At the HSE06 level, triclinic Cu<sub>7</sub>Mn<sub>4</sub>InGe<sub>4</sub>Se<sub>16</sub> [No. 1] shows a computed band gap E<sub>g</sub> of 0.00 eV.
According to r2SCAN, LaSF [P63/mmc] has a mean atomic volume of 23.5 Å3/atom. Measurements on LaSF (P4/nmm) find a volume of 19.09 Å³/atom (diffraction).
According to r²SCAN+rVV10, Pt2ZnAl [P4/mmm] has a shear modulus of 81 GPa and a Young's modulus E of 215 GPa.
According to r2SCAN, trigonal W<sub>10</sub>FeAl [No. 156] has a net magnetization of 0.00 μB per atom.
According to r2SCAN, rhombohedral Re<sub>5</sub>Pd<sub>2</sub> [No. 166] has a D<sub>calc</sub> of 18.43 g/cm^3, a cohesive energy per atom of 6.56 eV/atom and a DOS at E<sub>F</sub> of 0.861 per eV per atom.
At the r²SCAN+U level, monoclinic CdFe<sub>16</sub>Ge<sub>7</sub>O<sub>32</sub> [No. 8] shows a computed band gap E<sub>g</sub> of 0.00 eV.
According to r2SCAN, FeNiP [P-62m] has a formation energy per atom of -0.38 eV/atom.
According to r²SCAN+rVV10, trigonal YCdAsSe [No. 156] has a computed direct band gap of 1.83 eV.
According to r2SCAN, the (10-10) surface plane of hexagonal Nb<sub>4</sub>SiC<sub>3</sub> [No. 194] has an E<sub>vac</sub> − E<sub>F</sub> of 3.79 eV.
According to r²SCAN+rVV10, monoclinic GeS [No. 6] has a shear modulus of 26 GPa and a Young's modulus E of 62 GPa.
According to r2SCAN, ScZr4N5 [I4/m] has a mean atomic volume of 11.9 Å3/atom.
According to r2SCAN, rhombohedral BiRh<sub>4</sub>Te<sub>7</sub> [No. 146] has a shear modulus of 56 GPa and a Young's modulus E of 141 GPa.